Calculated properties

ordered Ge₀.₇₅Si₀.₂₅ [P3m1], shear strain of +5.4% between the [11̄00] and [0001] directions; GGA-PBEsol; mean nearest-neighbour distance 2.415 angstrom; smallest first-neighbour distance of germanium 2.405 angstrom; longest Ge–X distance (X = first-shell neighbor) 2.471 angstrom
HgCd₅Se₂Te₄ [P3m1]; PET-OMat-S (machine-learned potential); mean atomic volume 34 Å³/atom
K₃PS₄ [I4̄2m]; GGA-PBE; mean atomic volume 34 Å³/atom; vs measured: K3PS4 (Pnma): volume 26.93 Å³/atom (diffraction)
MgVPBr [Pmm2]; WC; magnetic moment 0.7 μ_B/atom
Sn₂OF₅ [C2/m]; GGA-PBEsol; mean atomic volume 14 Å³/atom; vs measured: volume 14.19 Å³/atom (293 K, diffraction)
Ga6P5As [P3m1]; GGA-PBE; directional harmonic mean hole mass ⟨1/mh*⟩⁻¹ 0.218 m₀
CoNi₂Si₆ [P3̄m1], shear strain of +6.75% between the [11̄00] and [0001] directions; r2SCAN meta-GGA; electronic density of states near the Fermi level (within about 0.2 eV) 0.190 states/eV per atom
ZrSSe [P-3m1], at 2 GPa; rev-vdW-DF2; second-order elastic constant C44 19.25 GPa
TaMoN₂ [P6̄m2]; GGA-PBEsol; formation energy -0.9 eV atom⁻¹
MgZn₂Se₃ [P3m1]; r2SCAN+D3(BJ) (remark: doubtful: it includes the strain energy of another functional's geometry); formation energy -1.0 eV atom⁻¹
ScIn₂N₃ [Cmc2₁], ε_[001] = +1%, uniaxial; HSE06 hybrid DFT; calculated Eg (direct) 2.700 eV
TiO₂ [P3₂21], -0.8% equibiaxial strain in (0001); Buckingham (force field); strain energy 0.310 meV atom⁻¹; direction-averaged in-plane stress σip (positive for tension) -0.297 GPa